Co2H3 in C2/m | r²SCAN | magnetic moment 0.00 μB/atom
ScFe2Rh5 in I4/mmm | GGA-PBE | magnetic moment 0.00 μB/atom
GdPd5Ag2 in Immm | r²SCAN (remark: the magnetic order is undecided) | magnetic moment 0.00 μB/atom
AgICl8 in C2/c | GGA-PBE | magnetic moment 0.00 μB/atom
HfTiN2Br2 in Pmmn | r²SCAN+D3 | magnetic moment 0.00 μB/atom
YTiOs in P4/nmm | GGA-PBE | magnetic moment 0.00 μB/atom
BaCrAsF in P4/nmm | r²SCAN | magnetic moment 0.00 μB/atom
Eu2Al3Sn3 in Pmmm | r²SCAN | magnetic moment 0.00 μB/atom
Ba2CdO3 in Pnma | r²SCAN | magnetic moment 0.00 μB/atom
ordered Na0.8Li0.2F in R-3m | GGA-PBE | magnetic moment 0.00 μB/atom
YScSb in P4/nmm | GGA-PBE | magnetic moment 0.09 μB/atom
Cs2LiVF6 in I4/mmm | r²SCAN+rVV10 | magnetic moment 0.20 μB/atom
Ir5Se6Br3 in P1 | r²SCAN+rVV10 | magnetic moment 0.00 μB/atom
Li2AuSb in F-43m | r²SCAN+rVV10 | magnetic moment 0.00 μB/atom
Fe3Pt in Pm-3n | GGA-PBE | magnetic moment 2.18 μB/atom [experiment: Fe0.75Pt0.25 (Pm-3m): saturation moment per atom = 2.15 μB]
NaTcAs in P4/nmm | r²SCAN (remark: the magnetic order is undecided) | magnetic moment 0.00 μB/atom
AuVF7 in P1 | r²SCAN+U | magnetic moment 0.00 μB/atom
ZnFeO2 in C2/m | r²SCAN+U | magnetic moment 0.00 μB/atom
SiO2 in I-4m2 | GGA-PBEsol | magnetic moment 0.00 μB/atom
TlAu4I5 in Cmm2 | r²SCAN+rVV10 | magnetic moment 0.00 μB/atom
AgI2(AsF6) in P2/m | GGA-PBEsol | magnetic moment 0.00 μB/atom
Ba3VO5 in I4/mcm | r²SCAN+U (remark: the magnetic order is undecided) | magnetic moment 0.00 μB/atom
Rb2NaPbAs2 in Ibam | r²SCAN | magnetic moment 0.00 μB/atom
Hf4Al3 in P6/mmm | GGA-PBE | magnetic moment 0.00 μB/atom